Computed values

trigonal O₈PbSiTi₂ [P3m1], at 3 GPa; r²SCAN; volume 23.5 Å³ per atom
trigonal CrLiS₂ [P-3m1]; SevenNet-l3i5 (machine-learned potential); volume 15.9 Å³ per atom [experimental value: volume = 15.57 Å³/atom (diffraction)]
monoclinic ordered CoNiGe₀.₅Si₁.₅ [Pm], -1% uniaxial strain along [001]; GFN1-xTB (tight binding); volume 12.9 Å³ per atom
rhombohedral ordered In₁.₅Ga₀.₅S₃ [R3]; PBE+D3(BJ); volume 21.1 Å³ per atom
RuRh [C2], -0.5% biaxial strain in the (010) plane; r²SCAN; volume 13.6 Å³ per atom
TiNbO4 [P-4m2]; LDA; volume 9.7 Å³ per atom
tetragonal AlCoNi [I4mm], +1.5% uniaxial strain along [110]; SevenNet-l3i5 (machine-learned potential) (remark: doubtful: it relaxed to a cell whose proportions differ from the given one's by over 8%); volume 11.6 Å³ per atom
rhombohedral zinc tin trioxide (ZnSnO₃) [R32], -1.2% biaxial strain in the (0001) plane; PBE; volume 11.7 Å³ per atom
TaPtS2Se2 [C2/m]; rVV10; volume 22.2 Å³ per atom
monoclinic C₃Si₂Ta₅ [C2/m], at 3 GPa; LDA; volume 12.6 Å³ per atom
monoclinic ordered Sb₂Se₁.₅Te₁.₅ [Pm], -1% uniaxial strain along [100]; PET-OMAD-S+D3(BJ) (machine-learned potential); volume 27.1 Å³ per atom
trigonal MoS₃SeV [P3m1]; PBE+D3(BJ); volume 17.4 Å³ per atom
hexagonal Ca₇La [P-6m2], -2% biaxial strain in the (0001) plane; WC; volume 37.7 Å³ per atom
tetragonal Be₂Ge₂Pb [P4/nmm]; LDA; volume 16.2 Å³ per atom
rhombohedral S₂SeZn₃ [R3]; Stillinger-Weber (force field); volume 21.0 Å³ per atom
orthorhombic F₅FeIn [Cmcm]; PBE+U; volume 15.7 Å³ per atom
trigonal C₆Si₅Sn [P3m1], +1% uniaxial strain along [0001]; GFN1-xTB (tight binding); volume 11.7 Å³ per atom
orthorhombic Si₂TiV [Cmmm]; PBE; volume 13.9 Å³ per atom
trigonal ordered Sn₀.₂₅Si₀.₂₅Ge₀.₅ [P3m1]; LDA; volume 23.8 Å³ per atom
Ruddlesden-Popper dibarium stannate [I4/mmm], -3.6% biaxial strain in the (001) plane; rigid-ion Morse (force field); volume 15.6 Å³ per atom [experimental value: unstrained Ba2SnO4 (I4/mmm): volume = 16.17 Å³/atom (diffraction)]
tetragonal silver tetrafluoroaurate (AgAuF₄) [I4/mcm]; vdW-DF-cx; volume 14.8 Å³ per atom [experimental value: volume = 15.12 Å³/atom (diffraction)]
monoclinic Ni₇Pd [P2/m], -1.5% biaxial strain in the (001) plane; MACE-MPA-0 (machine-learned potential); volume 11.3 Å³ per atom
trigonal AsFTa [P3m1]; rev-vdW-DF2; volume 16.5 Å³ per atom
tetragonal Co₄Fe₅Ni [P4/mmm]; EAM (force field); volume 11.4 Å³ per atom
hexagonal silicon(IV) oxide (SiO₂) [P6₂22], at 10 GPa; PET-MAD-S 1.6 (machine-learned potential); volume 12.8 Å³ per atom [experimental value: SiO2 (P6222) at ambient pressure: volume = 13.23 Å³/atom (diffraction)]
cubic silver monochloride (AgCl) [F-43m], +3% uniaxial strain along [110]; PET-OMAD-S (machine-learned potential); volume 25.5 Å³ per atom [experimental value: unstrained AgCl (Fm-3m): volume = 21.33 Å³/atom (diffraction)]
NbTi3Si4 [Pmmm]; PBE; volume 15.0 Å³ per atom
LiCdH2 [P4/mmm], at 5 GPa; SevenNet-l3i5 (machine-learned potential); volume 10.3 Å³ per atom
trigonal CoNiPd [P3m1]; MACE-MPA-0 (machine-learned potential); volume 12.7 Å³ per atom
TaVO5 [Pmn21], -0.8% biaxial strain in the (010) plane; PBE; volume 13.2 Å³ per atom [experimental value: unstrained TaVO5 (Pnma): volume = 16.19 Å³/atom (diffraction)]
rhombohedral AlCu₄Ni₂Pt [R-3m], at 12 GPa; MACE-MPA-0 (machine-learned potential); volume 11.6 Å³ per atom
hexagonal LaRu₃Si₂ [P6/mmm]; vdW-DF; volume 17.6 Å³ per atom [experimental value: LaRu3Si2 (P63/m): volume = 16.55 Å³/atom (diffraction)]